[PBE] tetragonal TlTe in I4/mcm, no. 140: lattice constant a = 13.29 Å, lattice constant c = 6.200 Å, mass per unit volume = 8.055 g/cm³, mean nearest-neighbour distance = 3.286 Å, minimum first-shell distance around Tl = 3.520 Å, longest center-to-vertex distance in the Tl coordination polyhedron = 3.754 Å [measured: a = 12.94, c = 6.158 Å (tetragonal), density = 8.42 g/cm³ (tetragonal)]
[PBE] cubic Cr20Mn3P6 in Fm-3m, no. 225: lattice constant a = 11.18 Å
[r2SCAN] chalcopyrite CdSnSb2, biaxial ε∥ = +1.5%, (001) plane: lattice constant a = 6.669 Å, lattice constant c = 12.75 Å, mass per unit volume = 5.560 g/cm³, mean nearest-neighbour distance = 2.845 Å, minimum first-shell distance around Cd = 2.845 Å, longest center-to-vertex distance in the Cd coordination polyhedron = 2.845 Å
[PBE+U] NaBaCrF6 in P-31c: lattice constant a = 5.687 Å, lattice constant c = 10.82 Å
[PBEsol] LiI in P63mc, -2.25% biaxial strain in the (0001) plane: lattice constant a = 4.394 Å, lattice constant c = 7.429 Å, mass per unit volume = 3.578 g/cm³, mean nearest-neighbour distance = 2.719 Å, minimum first-shell distance around I = 2.719 Å, longest center-to-vertex distance in the I coordination polyhedron = 2.736 Å [measured: LiI (P63mc): a = 4.514, c = 7.311 Å (film, X-ray diffraction); unstrained LiI (Fm-3m): density = 4.08 g/cm³ (theoretical density)]
[PBE] delta′-Ti2N: lattice constant a = 4.148 Å, lattice constant c = 8.873 Å, mass per unit volume = 4.773 g/cm³, mean nearest-neighbour distance = 2.052 Å, minimum first-shell distance around N = 2.052 Å, longest center-to-vertex distance in the N coordination polyhedron = 2.081 Å [measured: a = 4.226, c = 8.452 Å (tetragonal ordered, annealed at 800 K); Ti2N (P42/mnm): density = 4.91 g/cm³ (X-ray density)]
[PBE] trigonal W2MoN3 in P3m1, no. 156: lattice constant a = 2.932 Å, lattice constant c = 19.16 Å, mass per unit volume = 11.77 g/cm³, mean nearest-neighbour distance = 1.997 Å
[PBE] rhombohedral Hf4ZrCN4 in R3m, no. 160, biaxial ε∥ = +1%, (0001) plane: lattice constant a = 3.266 Å, lattice constant c = 39.26 Å, mass per unit volume = 11.99 g/cm³, mean nearest-neighbour distance = 2.283 Å, minimum first-shell distance around N = 2.260 Å, longest center-to-vertex distance in the N coordination polyhedron = 2.330 Å
[PBEsol] inverse spinel MgGa2O4 in Imma, no. 74, +0.75% uniaxial strain parallel to [001]: lattice constant a = 5.810 Å, unit-cell parameter b = 5.902 Å, lattice constant c = 8.320 Å, mass per unit volume = 5.302 g/cm³, mean nearest-neighbour distance = 1.914 Å, minimum first-shell distance around Mg = 2.036 Å [measured: unstrained MgGa2O4 (spinel, Fd-3m): density = 5.298 g/cm³ (X-ray density)]
[PBE+U] La3Fe5TiO14 in P321: lattice constant a = 8.294 Å, lattice constant c = 5.235 Å
[PBE] α-AlF3 in R-3c, no. 167, under an applied pressure of 2 GPa: lattice constant a = 4.921 Å, lattice constant c = 12.58 Å, mass per unit volume = 3.171 g/cm³, mean nearest-neighbour distance = 1.817 Å, minimum first-shell distance around Al = 1.817 Å, longest center-to-vertex distance in the Al coordination polyhedron = 1.817 Å [measured: AlF3 (hexagonal, R-3c) at ambient pressure: a = 4.92 Å; AlF3 (trigonal, R-3c) at ambient pressure: density = 3.1 g/cm³]
[PBEsol] cubic Cs2AgBiBr6 in Fm-3m, no. 225: lattice constant a = 11.19 Å, mass per unit volume = 5.038 g/cm³, mean nearest-neighbour distance = 3.002 Å [measured: a = 11.27 Å (cubic double perovskite, single crystal, single-crystal X-ray diffraction)]